First-principles data

With DFT (r2SCAN), we obtain for Sn3GeSe4 (P4/mmm) a computed bandgap energy of 0.00 eV. Calculations on VSe (Cmcm) (at 2 GPa) with DFT (LDA) (remark: doubtful: the gap is so narrow that the bands may be crossed or inverted) yield a computed bandgap energy of 0.13 eV. With HSE06@PBE, we obtain for ZrS₂ (zirconium disulphide) (P3̄m1, No. 164) (-2.25% isotropic strain within the (0001) plane) a computed bandgap energy of 1.40 eV. When unstrained ZrS2 (1T, P-3m1) is measured, the band gap is 1.68 eV. With hybrid DFT (HSE06), we obtain for CrGaO₃ (R3c, No. 161) (using the InCrO₃ cell parameters) a computed bandgap energy of 3.71 eV. With HSE06@PBE, we obtain for ZrGeO₄ (zirconium orthogermanate) (Cmmm, No. 65) a computed bandgap energy of 3.09 eV. With DFT (PBEsol), we obtain for Zn₂SrP₂ (P3̄m1, No. 164) a computed bandgap energy of 0.71 eV. Experimentally, Zn2SrP2 (P-3m1) has an optical gap of 1.7 eV (an indirect gap, at an unstated temperature, from a diffuse-reflectance Tauc plot, on a powder). Calculations on Zn₈PdV₃ (P4/mmm, No. 123) with DFT (PBE) (remark: not the ground state; doubtful) yield a computed bandgap energy of 0.00 eV. With DFT (PBEsol), we obtain for an ultrathin sheet of HfTe₂ (hafnium(IV) telluride) a computed bandgap energy of 0.00 eV. With TPSS, we obtain for cuprite (dicopper oxide) (at p = 4 GPa) a computed bandgap energy of 0.60 eV. Experiment gives Cu2O (cubic, Pn-3m) at ambient pressure a band gap of 2.17 eV (298 K). With PBE0@PBE, we obtain for SnZn₄SiO₈ (I4̄, No. 82) (using the Zn₄GeSiO₈ cell parameters) a computed bandgap energy of 4.58 eV. Calculations on 14H-carborundum (P3m1, No. 156) with HSE06@PBE yield a computed bandgap energy of 2.74 eV. Experiment gives SiC (6H, P63mc) a band gap of 2.9 eV (298 K). With DFT (r2SCAN), we obtain for In₆LaLi (P4/mmm, No. 123) ([110] axis strained uniaxially by +3%) a computed bandgap energy of 0.00 eV. Calculations on NiPd₂PtSi₂ (P4̄m2, No. 115) ((100) biaxial strain, ε∥ = +1.5%, ε⊥ = 0) with DFT (r2SCAN) yield a computed bandgap energy of 0.00 eV. With DFT (PBEsol), we obtain for Ni₃IrRu₄ (Fmm2, No. 42) a computed bandgap energy of 0.00 eV. Calculations on SnTl₂Ca (P4/mmm, No. 123) with DFT (r2SCAN) yield a computed bandgap energy of 0.00 eV. With HSE06@PBE, we obtain for ordered W₀.₇₅Mo₀.₂₅Te₂ (P6̄m2, No. 187) ([112̄0] axis strained uniaxially by +2.4%) a computed bandgap energy of 1.10 eV. Calculations on SnS (stannous sulfide) (Pnma, No. 62) with hybrid DFT (HSE06) (remark: doubtful: the k-points may have missed a band edge, or a crossing of bands) yield a computed bandgap energy of 1.08 eV. When it is measured, the band gap is 1.07 eV. With DFT (r2SCAN), we obtain for IrRu₅ (P6̄m2, No. 187) ([11̄00] axis strained uniaxially by +2.4%) a computed bandgap energy of 0.00 eV. Calculations on SbSI (antimony sulphoiodide) (Pnma, No. 62) with HSE06@PBE yield a computed bandgap energy of 2.22 eV. In the lab, SbSI (Pnma) shows a band gap of 1.89 eV (paraelectric orthorhombic Pnma, single crystal, 300 K, optical absorption spectroscopy). Calculations on InSbSe₃ (R3m, No. 160) (at p = 8 GPa) with DFT (LDA) yield a computed bandgap energy of 0.00 eV. As measured, InSbSe3 (α, orthorhombic) at ambient pressure has a band gap of 1.1 eV. With PBE+D4, we obtain for Ba₄As₃ (I4̄3d, No. 220) (-4.5% [001] uniaxial strain, lateral dimensions fixed) a computed bandgap energy of 0.00 eV. With rVV10, we obtain for ReNbS₄ (P6̄m2, No. 187) a computed bandgap energy of 0.00 eV. Measurements on ReNbS4 (alloy, P-6m2) find an optical gap of 1.03 eV (1 layer, FTIR absorption onset). Calculations on NbHfCN (R3m, No. 160) ([11̄00] axis strained uniaxially by +1.5%) with DFT (PBE) yield a computed bandgap energy of 0.00 eV. Calculations on SnHfBiLiO₆ (F4̄3m, No. 216) (at p = 9 GPa) with hybrid DFT (HSE06) yield a computed bandgap energy of 2.58 eV.